formula	space group	case	theory	remark	formation energy from the elements [eV/atom]	expt.
VTi3O8	Cm	-	r2SCAN meta-GGA	doubtful: it includes the strain energy of another functional's geometry	-3.13	-
monoclinic GaTe	-	2D sheet, 1 layer	DFT-LDA	doubtful: it includes the strain energy of another functional's geometry	-0.29	-
TiBr2Cl2	C2	-	PBE+D3(BJ)	-	-1.52	-
Pd2MoNbSi2	Pmn21	-	DFT (PBE)	-	-0.53	-
ZrTiSi2	P21/m	-	PET-MAD-S 1.6 (machine-learned potential)	-	-0.87	-
TaCuS3	Pnma	-	SevenNet-0 (machine-learned potential)	-	-0.78	-
Sc4YN5	I4/m	-	MACE-MPA-0 (machine-learned potential)	-	-1.88	-
Al3Sc2YN6	P2/m	-	PET-MAD-S 1.6 (machine-learned potential)	-	-1.54	-
Hf3Mg2O8	P63mc	-	DFT (PBEsol)	-	-3.30	-
SnSe2	Fd-3m	-	SCAN	doubtful: it includes the strain energy of another functional's geometry	-0.35	SnSe2 (P-3m1): formation enthalpy -124.7 kJ/mol (298 K)
Sn4Cu	Ccce	-	DFT (PBEsol)	-	-0.03	-
AlGa5P6	Pm	-	DFT (PBE)	-	-0.46	-
MoSi2C3	P3m1	-	r2SCAN meta-GGA	-	-0.04	-
alpha-PbO2-type SnO2	-	-	PW91	doubtful: it includes the strain energy of another functional's geometry	-1.66	SnO2 (P42/mnm): formation enthalpy -1.995 eV/atom (298 K)
HfZr4N5	Immm	-	r²SCAN+rVV10	doubtful: it includes the strain energy of another functional's geometry	-2.07	-
K4PtNi	R-3m	-	PET-OMat-S (machine-learned potential)	-	0.35	-
Hf2CoNi3Si4	Cm	-	PET-OMat-S (machine-learned potential)	-	-0.74	-
In3Ga2As5	Cm	-	PBE+D3(BJ)	doubtful: it includes the strain energy of another functional's geometry	-0.22	-
TiNbO4	I-4m2	-	revPBE	doubtful: it includes the strain energy of another functional's geometry	-2.68	-
InGa2Al3P6	Cm	-	DFT (PBEsol)	doubtful: it includes the strain energy of another functional's geometry	-0.44	-
PdPtSi2	Pmn21	-	DFT (PBE)	-	-0.59	-
Mo2SSe3	Pmn21	-	DFT (PBEsol)	doubtful: it includes the strain energy of another functional's geometry	-0.78	-
NiSe	P4/nmm	2D sheet, 1 layer	DFT-LDA	doubtful: it includes the strain energy of another functional's geometry	-0.05	-
MgZnSnGeO6	R3	-	DFT (PBEsol)	-	-1.90	-
TaYO4	P21	-	DFT (PBE)	doubtful: it includes the strain energy of another functional's geometry	-3.24	TaYO4 (M' monoclinic, P2/c): formation enthalpy -3.571 eV/atom (powder, 298 K, oxide melt solution calorimetry with literature oxide enthalpies)
Bi2GaScO6	R3	-	DFT (PBEsol)	doubtful: it includes the strain energy of another functional's geometry	-1.98	-
MnP-type PtGe	-	-	r²SCAN+rVV10	doubtful: it includes the strain energy of another functional's geometry	-0.49	formation enthalpy -91 kJ/mol (by direct synthesis calorimetry)
V2CrTa3C6	P-6	-	r²SCAN+rVV10	-	-0.04	-
WCaO4	I41/amd	-	DFT (PBE)	-	-2.63	WCaO4 (I41/a): formation enthalpy -392.5 kcal/mol (298 K)
LiNbO3-type SnMnO3	-	-	DFT (PBE)	not the ground state	-1.50	-
Ti2HfN3	I4/mmm	-	PET-MAD-S 1.6 (machine-learned potential)	-	-1.96	-
HfO2	Pbca	-	DFT (PBEsol)	-	-3.68	HfO2 (phase not stated): formation enthalpy -271.1 kcal/mol (298 K)